1. BaBiO2Br [I4mm, no. 107], (100) face, 8.1 Å film: SCAN theoretical Eg^dir 2.284 eV
2. KLaTi2O6 [P4/mmm, no. 123], neutral potassium vacancy, 40-atom cell: LDA theoretical width of the largest electronic gap close to EF 1.909 eV, theoretical ε(lowest unoccupied) − ε(highest occupied) 0.000 eV
3. antifluorite Li2S [Fm-3m], (111) surface, 13.2 Å film: revPBE+D3(BJ) theoretical Eg^dir 3.793 eV
4. Zr4GaAlC2 [P-6m2, no. 187], neutral gallium vacancy, 32-atom cell: PBE D(E) averaged from about 0.4 eV below to about 0.4 eV above EF 0.456 states/eV per atom
5. HfC, film with its surfaces parallel to the (001) planes, about 12 Å thick, with Nb for the outermost Hf: r2SCAN work function 3.56 eV
6. InGa3B2P6 [C2]: MACE-MPA-0 (machine-learned potential) GH 41.58 GPa, Young's modulus (Voigt–Reuss–Hill average) 106.0 GPa, highest Γ-point phonon frequency of the simulation cell 479.6 cm⁻¹, VRH Poisson's ratio 0.275, Vickers hardness (empirical model) 6.279 GPa, polycrystalline longitudinal sound velocity 5.739 km/s
7. L12 Ni3Mn [Pm-3m], (111) surface, 4.0 Å film: PBEsol net spin moment 1.41 μB/atom
8. ordered Mg0.25Zn0.75O [Cm, no. 8], (010) face, 8.1 Å film: LDA theoretical Eg^dir 1.868 eV; vs experiment: Mg0.25Zn0.75O (alloy, wurtzite, P63mc): band gap 3.8 eV (film, 300 K, optical absorption)
9. Ge2Sb2Te5 [Cm], (010) surface, 6.0 Å film: vdW-DF-cx theoretical Eg^dir 0.537 eV; vs experiment: bulk Ge2Sb2Te5 (hexagonal, P-3m1): optical gap 0.5 eV
10. L21 CuAuZn2: r2SCAN+D3(BJ) D(E) averaged from about 0.4 eV below to about 0.4 eV above EF 0.235 states/eV per atom
11. ordered PbTe0.25Se0.75 [Pm-3m, no. 221]: PBE0 (remark: doubtful: it includes the strain energy of another functional's geometry) formation energy referenced to the Fm-3m phases of PbSe and PbTe 33.22 meV per atom
12. InAlPAs [R3m, no. 160]: PBEsol formation energy -0.32 eV per atom
13. Cs3BrI2 [P4/mmm, no. 123], (110) face, 6.3 Å film: LDA conduction band minimum below the vacuum level 1.76 eV
14. CdHg2Te3 [P3m1, no. 156], (11-20) face, 4.6 Å film: LDA (remark: doubtful: it includes the strain energy of another functional's geometry) γ_surf 0.30 J/m2
15. rock-salt PbTe, lead-site aluminum, 1 in 16: PBEsol a-axis length 6.411 Å, ⟨d⟩ from the doped site to its 6 NNs 3.000 Å, volumetric strain based on volume per atom -1.590 %
16. fcc Ru: PBE B0 308 GPa; vs experiment: Ru (P63/mmc): bulk modulus 321 GPa
17. CaF2-type PtAl2, (111) face, 10.2 Å film: PBE D(E) averaged from about 0.2 eV below to about 0.2 eV above EF 0.420 states/eV per atom
18. α-quartz GeO2: HSE06@PBE theoretical band-gap energy 5.27 eV; vs experiment: band gap 6.6 eV (hexagonal, quartz type)
19. ordered Sn0.5Ge0.25Si0.25 [P3m1, no. 156], neutral silicon vacancy (next to 1 Ge and 3 Sn), 32-atom cell, from the pure elements: r2SCAN ΔEf 1.38 eV
20. SrI2 [Pnma, no. 62], (100) face, 18.9 Å film: HSE06@PBE ionization energy 6.89 eV
21. ordered Sc0.5In0.5N [P4/mmm, no. 123]: SCAN (remark: doubtful) hole conductivity effective mass (directional harmonic mean) 0.517 m_e
22. InGa2Al2P5 [Imm2, no. 44], (100) face, 3.9 Å film: LDA γ_surf 0.81 J/m2
23. RbAlO2 [Pna21], (010) surface, 8.0 Å film: HSE06@PBE theoretical Eg^dir 4.343 eV
24. CdP2 [I4122, no. 98]: r2SCAN mean atomic volume 22.4 A^3/atom; vs experiment: CdP2 (Pna21): volume 23.07 Å³/atom (diffraction)
25. VNbO4 [I41md, no. 109], (110) face, 7.0 Å film: r2SCAN mean NN distance 1.898 Å, separation of the film's two opposite outermost atomic planes 6.694 Å, shortest nearest-neighbor distance 1.849 Å
26. PbBrI [R3m, no. 160]: rev-vdW-DF2 a-axis length 4.496 Å, lattice parameter c 20.07 Å, ρ_calc 5.870 g/cm³, mean NN distance 3.125 Å, average interlayer spacing 6.690 Å
27. YMnCo [Imma, no. 74], neutral cobalt vacancy, 36-atom cell, from the pure elements: PBEsol ΔEf 2.35 eV
28. Hf3O [R-3c, no. 167], oxygen-site selenium, 1 in 8: PBE D(E) averaged from about 0.4 eV below to about 0.4 eV above EF 0.535 states/eV per atom
29. LaLuO3 [P3m1], Hf substituting for Lu (site 2 of 3), 11.1% Hf: optB88-vdW (remark: doubtful) net spin magnetization integrated over the cell 0.462 Bohr magnetons, maximum atom-resolved spin moment 0.086 Bohr magnetons
30. Hf2Zr2Si4Se3S [Cm, no. 8], silicon-site gallium, 1 in 16: LDA (remark: doubtful: it includes the strain energy of another functional's geometry) substitution energy 0.79 eV
31. ScInGa2O6 [R3, no. 146]: MACE-MPA-0 (machine-learned potential) formation energy -2.30 eV per atom
32. monoclinic AlNbO4 [C2/m], (100) surface, 5.8 Å film: HSE06@PBE ionization energy 8.82 eV